Calculated properties

When unstrained SiC (3C (zinc blende), F-43m) is measured, the highest zone-centre phonon is 797.5 cm⁻¹ (292 K, FTIR reflectance). Within DFT-PBEsol, 6H-SiC (space group P63mc) (+1% biaxial strain in the (10-10) plane) (remark: without LO-TO splitting) is found to have an ω_max(Γ) of 912 1/cm. Measurements on unstrained Ni3Sn (P63/mmc) find a volume of 12.89 Å³/atom (diffraction). Within DFT-PBEsol, Ni3Sn (space group P63/mmc) (+0.8% biaxial strain in the (10-10) plane) is found to have a mean atomic volume of 13 Å3/atom. BaZrN2O8 (space group P-3m1) was studied in hybrid DFT (HSE06), where its wavenumber of the lowest-lying optical phonon at the Brillouin zone centre (negative if imaginary) equals -140.9 1/cm. δ-AuSn (space group P63/mmc) (+1.2% biaxial strain in the (0001) plane) was studied in hybrid DFT (HSE06), where its wavenumber of the lowest-lying optical phonon at the Brillouin zone centre (negative if imaginary) equals 47.15 1/cm.